DFT results

Mg2TaN3 (C2/m, #12) / SevenNet-0 (machine-learned potential) / V/N 10.7 Å3/atom
Ga5H9 (I4mm, #107), at 1 GPa / HSE06+D3 / theoretical band gap 3.07 eV
In3Al3P2As4 (P3m1, #156) / r2SCANh / absorption edge at α = 10 μm⁻¹ 2.838 eV / optical reflectivity at a wavelength of 589 nm 28.62 % / RI at 589 nm 3.295 / k (589 nm) 0.137 / RI at 193 nm 1.819 / k (193 nm) 2.886
SnGeO4 (Cmmm) / vdW-DF-C09 / direction-averaged hole mass mh (harmonic mean) 1.348 m_e
MoO3-II (P21/m, #11), +4.5% shear strain between [100] and [010] / rev-vdW-DF2 / theoretical band gap 1.74 eV [measured: unstrained MoO3 (orthorhombic alpha-MoO3, Pnma): band gap 3.2 eV]
Cs2TiClBr5 (I4mm, #107) / PET-MAD-S 1.6 (machine-learned potential) / G_VRH 6.57 GPa / E_VRH 16.74 GPa / elastic modulus C11 22.83 GPa / elastic modulus C12 6.64 GPa / elastic modulus C13 9.36 GPa / elastic modulus C33 15.65 GPa
YLuZn2P2O2 (P2/m) / MACE-MPA-0+D3(BJ) (machine-learned potential) / E_form -1.98 eV/atom
Mg3Lu4Al (P4/mmm), +1.2% biaxial strain in the (001) plane / PBEsol / theoretical band gap 0.00 eV
C2H3AuClN (P21/m, #11), at 2 GPa / SevenNet-l3i5+D3(BJ) (machine-learned potential) / lowest zone-center optical phonon frequency (negative if imaginary) 26.75 1/cm
hR24-WB3 / r2SCAN / V/N 9.2 Å3/atom
CrCu3 (Pmmn), +2% biaxial strain in the (001) plane, other dimensions held / PBEsol / magnetization M 0.00 μB per atom
Ag2CuAlTe4 (I-4, #82) / PET-MAD-S 1.6 (machine-learned potential) / lowest zone-center optical phonon frequency (negative if imaginary) 44.18 1/cm
KCoF3 (P4/mmm, #123), +1.5% uniaxial strain along [001], other dimensions held / PBEsol / magnetization M 0.00 μB per atom
C6H14Fe2N4O4S2 (P-1) / HISS / theoretical band gap 2.79 eV
Pb2Mg6Se7S (Cm, #8) / MACE-MPA-0 (machine-learned potential) / V/N 23.0 Å3/atom
C8H21NO4Se (P-1) / SevenNet-l3i5+D3(BJ) (machine-learned potential) / V/N 8.2 Å3/atom